Calculated properties

According to DFT (PBEsol), body-centered cubic molybdenum has a cell volume per atom of 15.3 A^3/atom. In the lab, it shows a volume of 15.59 Å³/atom (diffraction). At the r2SCAN meta-GGA level, Cr$_3$TaCN$_3$ [#156] (+1.6% uniaxial strain along [0001]) shows a cell volume per atom of 8.9 A^3/atom. According to PW91, Sr$_2$TiMoS$_6$ [#87] has a cell volume per atom of 21.5 A^3/atom. According to DFT (PBE), ZrTiO$_4$ (zirconium titanate) [#115] has a cell volume per atom of 10.9 A^3/atom. According to MACE-MPA-0 (machine-learned potential), MgZn$_2$O$_3$ [#146] has a cell volume per atom of 12.3 A^3/atom. At the DFT (PBEsol) level, TaWCN [#160] (+1.5% uniaxial strain along [0001]) shows a cell volume per atom of 10.7 A^3/atom. At the r2SCAN meta-GGA level, ZrSi$_4$GeN$_8$ [#82] (-0.8% biaxial strain in the (001) plane) shows a cell volume per atom of 10.7 A^3/atom. According to WC, MgSnN$_2$ (magnesium tin nitride) [#156] (+1.6% biaxial strain in the (11-20) plane) has a cell volume per atom of 14.8 A^3/atom. At the DFT (PBEsol) level, MgAl2ZrO6 [Imm2] shows a cell volume per atom of 9.5 A^3/atom. At the rigid-ion Morse (force field) level, BaTiO$_3$ (barium titanate) [#20] (remark: doubtful) shows a cell volume per atom of 13.3 A^3/atom. Experimentally, BaTiO3 (R3m) has a volume of 12.84 Å³/atom (diffraction). According to DFT (PBEsol), 4H-zinc selenide [#186] (+2.4% biaxial strain in the (0001) plane) has a cell volume per atom of 23.2 A^3/atom. Measurements on unstrained ZnSe (F-43m) find a volume of 22.55 Å³/atom (diffraction). At the DFT-LDA level, Sr$_2$LaNbO$_6$ [#38] shows a cell volume per atom of 16.7 A^3/atom. According to vdW-DF-C09, L21 TiCo$_2$Sn has a cell volume per atom of 13.7 A^3/atom. Experimentally, it has a volume of 13.96 Å³/atom (diffraction). According to MACE-MPA-0 (machine-learned potential), Ta$_2$NbCo$_9$ [#123] (at 5 GPa) has a cell volume per atom of 11.9 A^3/atom. According to RPBE, FeSi$_2$ (iron disilicide) [#123] has a cell volume per atom of 12.8 A^3/atom. As measured, it has a volume of 12.47 Å³/atom (diffraction). At the DFT (PBEsol) level, Ge$_2$STe [#6] shows a cell volume per atom of 24.0 A^3/atom. According to DFT (PBEsol), Ti$_3$Pb$_2$S$_2$ [#166] has a cell volume per atom of 20.0 A^3/atom. According to DFT (PBEsol), ZnSnO$_2$ [#6] (at 4 GPa) has a cell volume per atom of 14.5 A^3/atom. At the GFN1-xTB (tight binding) level, In$_2$Al$_4$NAs$_5$ [#156] shows a cell volume per atom of 21.2 A^3/atom. According to DFT (PBEsol), bcc indium has a cell volume per atom of 25.9 A^3/atom. In the lab, In (I4/mmm) shows a volume of 25.49 Å³/atom (diffraction). According to DFT (PBE), AlCu [Pmmn] has a cell volume per atom of 13.7 A^3/atom. In experiments on AlCu (C2/m), the volume is 14.03 Å³/atom (diffraction). At the DFT (PBEsol) level, Sn$_4$SSe$_2$Te [#47] shows a cell volume per atom of 26.7 A^3/atom. At the DFT (PBE) level, rock-salt strontium telluride shows a cell volume per atom of 38.0 A^3/atom. According to MEAM (force field), α-Ti [P63/mmc] (+1% biaxial strain in the (0001) plane) has a cell volume per atom of 17.6 A^3/atom. When unstrained Ti (P63/mmc) is measured, the volume is 17.66 Å³/atom (diffraction).